Computed values

With DFT (PBEsol), we obtain for tetragonal ordered FeCo2Al0.5Ga0.5C (I4/mmm) a density of states N(E) averaged over approximately E_F ± 0.4 eV of 0.854 states/eV per atom, a spin polarisation near the Fermi level of -16.80 %, a G_H of 135.4 GPa, an E_VRH of 345.1 GPa, a Γ-point frequency of the computational cell's topmost phonon branch of 821.5 1/cm and a maximum local spin moment of 0.392 Bohr magnetons.
In the lab, unstrained SiS2 (bulk chain structure of edge-sharing tetrahedra, Ibam) shows a highest zone-centre phonon of 630 cm⁻¹ (Raman). Calculations on tetragonal silicon(IV) sulfide (I-42d) (+1.12% shear strain between [110] and [001]) with DFT (PBEsol) (remark: without LO-TO splitting) yield a maximum zone-center phonon frequency (no LO-TO splitting) of 541 1/cm.
Calculations on monoclinic Sr2Li2HfSe5 (C2/m) with HSE06 hybrid DFT yield a calculated direct band gap of 1.875 eV.
Calculations on rhombohedral La5C (R-3m) with SG4 yield a density of states N(E) averaged over approximately E_F ± 0.2 eV of 1.094 states/eV per atom.
Calculations on tetragonal CoNi2 (I4/mmm) with EAM (force field) yield a lowest q = 0 optical phonon frequency ν_opt (minus sign if imaginary) of 145.2 1/cm.
With HSE06 hybrid DFT, we obtain for tetragonal LiAlSnS4 (I-4) a formation energy per atom of -1.0 eV per atom.
Calculations on triclinic ordered GaI0.5Cl0.5Br2 (P1) with rVV10 yield a lowest q = 0 optical phonon frequency ν_opt (minus sign if imaginary) of 51.23 1/cm.
With PET-MAD-S 1.6 (machine-learned potential), we obtain for hexagonal Ru4RhAg (P-6m2) a C44 of 73.09 GPa, a VRH Poisson's ratio of 0.290, a longitudinal sound speed in the polycrystalline material of 5.572 km s⁻¹, an aggregate shear-wave velocity V_S of 3.030 km s⁻¹ and an elastic-constant Debye temperature T_D of 416.2 K.
With DFT (PBEsol), we obtain for cubic LaYCu4 (F-43m) a mean atomic volume of 17 Å³ per atom.
Calculations on Au2B (P63/mmc) with r2SCAN meta-GGA yield a density of states N(E) averaged over approximately E_F ± 0.2 eV of 0.312 states/eV per atom.
Measurements on SrCrF6 (R-3m) find a volume of 12.52 Å³/atom (diffraction). With SOGGA11, we obtain for rhombohedral SrCrF6 (R-3m) a mean atomic volume of 16 Å³ per atom.
Calculations on monoclinic In2AlP2As (Cm) with SevenNet-0+D3(BJ) (machine-learned potential) yield a mean atomic volume of 24 Å³ per atom.
Calculations on orthorhombic GeSi5C6 (Pmm2) with DFT (PBEsol) yield a lowest q = 0 optical phonon frequency ν_opt (minus sign if imaginary) of 169.1 1/cm, a Tr(κ_L)/3 at 300 K of 182.9 W/m·K and an average lattice thermal conductivity of the isotopically pure crystal at 300 K of 225.8 W/m·K.
With HSE06 hybrid DFT, we obtain for W5MoSi2 (P-4m2) a density of states N(E) averaged over approximately E_F ± 0.2 eV of 0.324 states/eV per atom.
With optB88-vdW, we obtain for monoclinic BaAu2SnO2Se2 (C2) (remark: doubtful: it includes the strain energy of another functional's geometry) a formation energy per atom of -1.0 eV per atom.
Calculations on cubic ordered Ba0.5Ca0.5Zn0.5Mg0.5 (F-43m) with DFT (PBEsol) yield a bulk elastic modulus of 24 GPa.
Calculations on monoclinic Ca4O3F2 (C2/m) with DFT (PBEsol) yield a bulk elastic modulus of 82 GPa.
Experiment gives TiO2 (anatase, I41/amd) a refractive index of 2.52 (powder, pigment). Experiment gives TiO2 (rutile, P42/mnm) an electronic permittivity of 7.37 (weighted mean over directions). Calculations on ramsdellite TiO2 (Pnma) with r2SCAN meta-GGA yield a lowest q = 0 optical phonon frequency ν_opt (minus sign if imaginary) of 57.84 1/cm, a mean clamped-ion dielectric constant of 5.729 and an isotropically averaged refractive index n(λ → ∞) of 2.393.
Calculations on RbKLi2Se2 (P4mm) with PET-OMat-S+D3(BJ) (machine-learned potential) yield a formation energy per atom of -1.3 eV per atom.
With DFT (PBEsol), we obtain for trigonal Mg6Se5O (P31m) a bulk elastic modulus of 55 GPa.
With r²SCAN+D3(BJ), we obtain for monoclinic C3IN (P21/m) (on the lattice of C3BrN) a lowest q = 0 optical phonon frequency ν_opt (minus sign if imaginary) of 50.46 1/cm.
With MACE-MPA-0 (machine-learned potential), we obtain for YScIn2N4 (C2/m) a bulk elastic modulus of 140 GPa.
Calculations on monoclinic HfTaGe4 (C2/m) with r2SCAN meta-GGA yield a lowest q = 0 optical phonon frequency ν_opt (minus sign if imaginary) of 106.9 1/cm.
Calculations on cubic Au3NbTe4 (P-43m) with DFT (PBEsol) yield a bulk elastic modulus of 31 GPa.